First-principles data

| Formula | Symmetry | System | Method | Remark | Maximum zone-center phonon frequency (no LO-TO splitting) [cm⁻¹] | measured |
|---|---|---|---|---|---|---|
| RuCoNiAl3 | P3m1 | - | PBEsol | without LO-TO splitting | 379 | - |
| ordered CaSn0.5Si0.5As2 | I-4 | - | r2SCAN | without LO-TO splitting | 404 | - |
| Cu2HgSnSe3Te | Cm | -1.5% equibiaxial strain in (010) | PET-OMAD-S (machine-learned potential) | without LO-TO splitting | 220 | - |
| wolframite-type ScNbO4 | - | - | r2SCAN | without LO-TO splitting | 821 | - |
| Sc2GeS4 | R-3m | - | rVV10 | without LO-TO splitting | 347 | - |
| ZnO | I4/m | - | r2SCAN | without LO-TO splitting | 655 | ZnO (P63mc): highest zone-centre phonon 552 cm⁻¹ (the silent B1 mode, at 10 K, by inelastic neutron scattering, on a single crystal) |
| CoSb2-type IrN2 | - | [010] axis strained uniaxially by -2.4% | r2SCAN | without LO-TO splitting | 896 | - |
| TlBiS2 | R3m | cell parameters taken from TlBiSe2 | HISS | without LO-TO splitting | 239 | - |
| TiPtAl | P63/mmc | - | PBEsol | without LO-TO splitting | 342 | - |
| Zr3AuGa5 | P-62m | - | PBEsol | without LO-TO splitting | 223 | - |
| CdBr2 | P3m1 | - | PET-OMAD-S+D3(BJ) (machine-learned potential) | without LO-TO splitting | 185 | - |
| Li3UO4 | I4/mmm | [100] axis strained uniaxially by +1% | PBEsol | without LO-TO splitting | 601 | - |
| Ti3Pt2NiGa3 | P-62m | - | PET-OMat-S (machine-learned potential) | without LO-TO splitting | 270 | - |
| ZrGa2 | P6/mmm | - | CHGNet 0.3.0 (machine-learned potential) | doubtful: it relaxed to a cell whose proportions differ from the given one's by over 8%; without LO-TO splitting | 171 | - |
| HfVP | P-62m | - | MACE-MPA-0 (machine-learned potential) | without LO-TO splitting | 434 | - |
| Au2CaSiTe4 | I-42m | - | r2SCAN | without LO-TO splitting | 337 | - |
| Mo2CuGa | Pmmm | - | PBEsol | without LO-TO splitting | 259 | - |
| BeCd4Se3Te2 | Imm2 | cell parameters taken from BeZn4Se3Te2 | PBEsol | without LO-TO splitting | 533 | - |
| Heusler NbCo2Al | Fm-3m | +1.5% shear, axes [001] and [110] | PET-OMat-S (machine-learned potential) | without LO-TO splitting | 312 | - |
| SrCuTeF | P4/nmm | [100] axis strained uniaxially by -2.4% | PBEsol | without LO-TO splitting | 282 | - |
| spinel CdIn2O4 | - | - | PBEsol | without LO-TO splitting | 581 | - |
| ordered Ge0.75Sn0.25O2 | Pmmm | - | r2SCAN | without LO-TO splitting | 873 | - |
| AgBS2 | C2/c | -3% biaxial strain in the (001) plane, other dimensions held | HSE06+D3 | without LO-TO splitting | 866 | - |
| VNbC2 | P-6m2 | - | r2SCAN | without LO-TO splitting | 755 | - |